Computed values

Calculations on TiFeSr2O6 (Fm-3m) with HSE06 yield a theoretical E_gap of 0.00 eV.
With r²SCAN+rVV10, we obtain for GaCdAgTe3 (Cm) a theoretical E_gap of 0.30 eV.
With r2SCAN, we obtain for AlFeSi (Fdd2) a mean atomic volume of 12.1 Å³ per atom.
With r2SCAN, we obtain for the (10-13) Mo6Ti9N14 surface (P6_3/mcm) a γ_surf of 2.23 J/m^2.
Calculations on TlInS2 (C2/c) with HSE06 yield a theoretical lowest direct bandgap of 2.15 eV. Experimentally, TlInS2 (C2/c) has a smallest direct gap of 2.28 eV (monoclinic layered, 300 K, optical measurements).
With r2SCAN, we obtain for TiTaN2 (R3m) an E_form of -1.55 eV/atom.
With HSE06, we obtain for ordered Bi2Se1.5S1.5 (Pmc2_1) a theoretical lowest direct bandgap of 1.68 eV and a bandgap calculated with spin–orbit coupling (SOC) of 1.11 eV.
Calculations on the (111) In12Ag6Pd8IrRhLi4 surface (F-43m) with r²SCAN+rVV10 yield a γ_surf of 1.19 J/m^2.